{"compound": "NaBiMnCl₆ (sodium bismuth manganese chloride)", "space_group": "No. 163", "method": "r2SCAN+U+rVV10", "calculated least direct gap [eV]": 3.98, "calculated band gap with spin-orbit coupling [eV]": 3.07}
{"compound": "Rb₃Am(PO₄)₂", "space_group": "No. 164", "method": "hybrid DFT (HSE06)", "calculated least direct gap [eV]": 3.51}
{"compound": "Rb₂AgHCl₆", "space_group": "No. 14", "method": "hybrid DFT (HSE06)", "calculated least direct gap [eV]": 1.98, "calculated band gap with spin-orbit coupling [eV]": 1.97}
{"compound": "Ag₃VO₄ (silver orthovanadate)", "space_group": "No. 15", "method": "hybrid DFT (HSE06)", "calculated least direct gap [eV]": 2.45, "calculated band gap with spin-orbit coupling [eV]": 2.04}
{"compound": "Ag₂AuVS₄ (silver gold vanadium sulfide)", "space_group": "No. 121", "method": "hybrid DFT (HSE06)", "calculated least direct gap [eV]": 1.29, "calculated band gap with spin-orbit coupling [eV]": 0.35, "calculated least direct gap with spin-orbit coupling [eV]": 1.20}
{"compound": "BaCl₂ (barium chloride)", "space_group": "No. 189", "method": "hybrid DFT (HSE06)", "calculated least direct gap [eV]": 5.84, "calculated band gap with spin-orbit coupling [eV]": 5.78}
{"compound": "Sr₂ZnSbP", "space_group": "No. 11", "method": "hybrid DFT (HSE06)", "calculated least direct gap [eV]": 1.23, "calculated band gap with spin-orbit coupling [eV]": 0.96, "calculated least direct gap with spin-orbit coupling [eV]": 1.20}
{"compound": "Rb2CoAuO4", "space_group": "Amm2", "method": "hybrid DFT (HSE06)", "calculated least direct gap [eV]": 3.96, "calculated band gap with spin-orbit coupling [eV]": 3.84}
{"compound": "PrCd₃P₃ (praseodymium cadmium phosphide)", "space_group": "No. 194", "method": "hybrid DFT (HSE06)", "remark": "4f levels left out", "calculated least direct gap [eV]": 1.44}
{"compound": "MgUI₆ (magnesium uranium iodide)", "space_group": "No. 162", "method": "r2SCAN+rVV10", "calculated least direct gap [eV]": 0.93, "calculated band gap with spin-orbit coupling [eV]": 0.83}
{"compound": "LiTlSnS₂ (lithium thallium tin sulfide)", "space_group": "No. 12", "method": "hybrid DFT (HSE06)", "calculated least direct gap [eV]": 0.93, "calculated band gap with spin-orbit coupling [eV]": 0.78, "calculated least direct gap with spin-orbit coupling [eV]": 0.84}
{"compound": "C₁₂H₁₇BrO₂", "space_group": "No. 2", "method": "hybrid DFT (HSE06)", "calculated least direct gap [eV]": 4.43, "calculated band gap with spin-orbit coupling [eV]": 4.43}
{"compound": "Tl2LaTbSe4", "space_group": "P2/m", "method": "hybrid DFT (HSE06)", "remark": "4f levels left out", "calculated least direct gap [eV]": 1.97, "calculated band gap with spin-orbit coupling [eV]": 1.74, "calculated least direct gap with spin-orbit coupling [eV]": 1.96}
{"compound": "Ca2SnS4", "space_group": "Cmmm", "expt.": "Ca2SnS4 (orthorhombic): band gap 2.32 eV", "method": "hybrid DFT (HSE06)", "calculated least direct gap [eV]": 2.06, "calculated band gap with spin-orbit coupling [eV]": 2.06, "calculated least direct gap with spin-orbit coupling [eV]": 2.06}
{"compound": "Ca₄SbNSe", "space_group": "No. 63", "method": "hybrid DFT (HSE06)", "calculated least direct gap [eV]": 1.90, "calculated band gap with spin-orbit coupling [eV]": 1.44, "calculated least direct gap with spin-orbit coupling [eV]": 1.85}
{"compound": "MnTi₂S₄ (manganese titanium sulfide)", "space_group": "No. 160", "method": "hybrid DFT (HSE06)", "calculated least direct gap [eV]": 1.19}
{"compound": "C5H4N2O5Pb", "space_group": "P21/c", "method": "r2SCAN+rVV10", "calculated least direct gap [eV]": 3.57, "calculated band gap with spin-orbit coupling [eV]": 3.54}
{"compound": "Ta₂Ru₃Sn₂ intermetallic", "space_group": "No. 160", "method": "hybrid DFT (HSE06)", "calculated least direct gap [eV]": 1.55, "calculated band gap with spin-orbit coupling [eV]": 0.84, "calculated least direct gap with spin-orbit coupling [eV]": 1.42}
{"compound": "C₃₂H₂₈N₄NiO₈", "space_group": "No. 2", "method": "hybrid DFT (HSE06)", "calculated least direct gap [eV]": 3.60}
{"compound": "BeTe (beryllium telluride)", "space_group": "No. 164", "expt.": "BeTe (zinc blende, F-43m): smallest direct gap 4.1 eV (300 K, optical reflection), band gap 2.8 eV (300 K, indirect, optical reflection)", "method": "hybrid DFT (HSE06)", "calculated least direct gap [eV]": 3.35, "calculated band gap with spin-orbit coupling [eV]": 2.24, "calculated least direct gap with spin-orbit coupling [eV]": 3.02}
{"compound": "Bi₂Te₂S", "space_group": "No. 11", "expt.": "Bi2Te2S (R-3m): band gap 0.22 eV (polycrystal, from the Seebeck coefficient against temperature)", "method": "hybrid DFT (HSE06)", "calculated least direct gap [eV]": 0.94, "calculated band gap with spin-orbit coupling [eV]": 0.17, "calculated least direct gap with spin-orbit coupling [eV]": 0.37}
{"compound": "Zr₃Pt₃As₄ (zirconium platinum arsenide)", "space_group": "No. 220", "method": "DFT (r2SCAN)", "calculated least direct gap [eV]": 1.39, "calculated band gap with spin-orbit coupling [eV]": 1.24}
{"compound": "Sr₂CeZrO₆ (strontium cerium zirconium oxide)", "space_group": "No. 14", "method": "DFT (r2SCAN)", "calculated least direct gap [eV]": 2.68}
{"compound": "La₂YbRhO₆ (lanthanum ytterbium rhodium oxide)", "space_group": "No. 14", "method": "DFT (r2SCAN)", "calculated least direct gap [eV]": 0.44, "calculated band gap with spin-orbit coupling [eV]": 0.40}